First-principles data

r2SCAN+rVV10 gives CdBi₂Se₄ (R3̄m) a net magnetic moment μ of 0.0 μB per atom.

r2SCAN with independent particles and HSE06's gap, at long wavelengths gives VTaBa₃O₈ (P3̄) (gap: HSE06, wavelength: 589, thickness: 500) a n(0) (IPA) of 2.00 and a zero-frequency birefringence at the independent-particle level of 0.014.

r²SCAN predicts that Y₂CaC (P3̄m1) (no spin) has a ΔE_f of -0.3 eV/atom.

r²SCAN predicts that tavorite LVPF has a maximum local magnetic moment of 1.55 μB, a J_s of 0.27 T and an energy of the lowest non-ferromagnetic order relative to the ferromagnetic state of 1 meV per magnetic atom.

GGA-PBE predicts that NaB₂F₇ (Pnn2) has a ΔE_f of -2.9 eV/atom.

r²SCAN gives Hf₂YbO₄S (Cmcm) a net magnetic moment μ of 0.0 μB per atom.

a Pourbaix diagram (r2SCAN, with tabulated energies of ions and oxides) gives Pd₃K₂S₄ (Fmmm) a maximum fraction of atoms other than O and H dissolved or released as gas at pH 7 between −0.7 and 0.7 V of 67 %, a volume ratio of oxygen-containing solid products to the parent phase at its least stable potential between −0.7 and 0.7 V at pH 7 of 0.0 and a max. ΔG_pbx (pH 7, −0.7 to 0.7 V) of 1.43 eV/atom.

HSE predicts that Ni2SiO4 (Fd-3m) has a maximum local magnetic moment of 1.72 μB, a J_s of 0.00 T and an energy of the lowest non-ferromagnetic order relative to the ferromagnetic state of -2 meV per magnetic atom. In the lab, Ni2SiO4 (Pnma) shows an ordered moment of 2.08 μB (for Ni, 2 K, neutron powder diffraction).

r2SCAN+rVV10 gives Al₃VO₁₂H₁₂ (R3̄) a theoretical band-gap energy of 1.2 eV.

r²SCAN gives RhYAs (P6̄2m) a mean atomic volume of 18 A^3/atom.

r²SCAN gives Ir₂MnZr (P4/mmm) a mean atomic volume of 16 A^3/atom.

r2SCAN+U predicts that V₂MnO₅ (Cc) has a ΔE_f of -2.3 eV/atom.

HSE predicts that Na₃CaS₂O₈F (Fmm2) has a ΔE_f of -2.1 eV/atom.

r2SCAN+D4 predicts that a (0001)-oriented surface of La₂CCl₂ (P3̄m1) has a γ_surf of 0.1 J/m².

HSE predicts that rubidium strontium fluoride (RbSrF₃) (R3c) has a theoretical smallest valence-to-conduction band separation at the same k-point of 8.23 eV.

HSE gives AgLuTe2 (R3m) a mean atomic volume of 31 A^3/atom.